Simulation summary

r²SCAN predicts that Na₂BeF₄ in Fd3̄m, cubic has a mean atomic volume of 10.8 A^3/atom. Measurements on Na2BeF4 (P21/c) find a volume of 12.51 Å³/atom (diffraction).

PBE gives LaBi in Fm3̄m, cubic a mean atomic volume of 36.9 A^3/atom.

r²SCAN gives BaAg in Pnma a mean atomic volume of 36.1 A^3/atom. When it is measured, the volume is 35.86 Å³/atom (diffraction).

r²SCAN gives HgSO₄ in Pmn2₁, orthorhombic a mean atomic volume of 12.8 A^3/atom. In experiments on it, the volume is 12.59 Å³/atom (diffraction).

r²SCAN predicts that Ba₂ScAlSiO₇ in P2₁/m, monoclinic has a mean atomic volume of 14.5 A^3/atom.

r²SCAN predicts that ZrGe in Pnma, orthorhombic has a mean atomic volume of 18.8 A^3/atom.

r²SCAN gives YAgTe₂ in Pnma, orthorhombic a mean atomic volume of 31.1 A^3/atom.

PBEsol gives Cr₂TcRu₃Ge₂ in Pmmm, orthorhombic a mean atomic volume of 13.1 A^3/atom.

r2SCAN+rVV10 gives BaInSnH in P3m1, trigonal a mean atomic volume of 26.3 A^3/atom.

r2SCAN+rVV10 gives NbO₂Br in Pbcm, orthorhombic a mean atomic volume of 17.3 A^3/atom.

PBEsol gives Y₂Ir₃Si in P6₃/mmc, hexagonal a mean atomic volume of 17.0 A^3/atom.

r²SCAN gives ScBO₃ in C2/c, monoclinic a mean atomic volume of 9.5 A^3/atom. As measured, ScBO3 (R-3c) has a volume of 9.93 Å³/atom (diffraction).

r2SCAN+rVV10 gives 2H-PbI₂ a mean atomic volume of 42.4 A^3/atom. Measurements on it find a volume of 41.79 Å³/atom (diffraction).

r²SCAN predicts that Sr₃ScRhO₆ in R3̄c, rhombohedral has a mean atomic volume of 13.6 A^3/atom.

r2SCAN+rVV10 gives LuYTe₃ in R3̄, rhombohedral a mean atomic volume of 34.1 A^3/atom.

r2SCAN+rVV10 predicts that HgGa₃Te₂ in P3m1, trigonal has a mean atomic volume of 28.6 A^3/atom.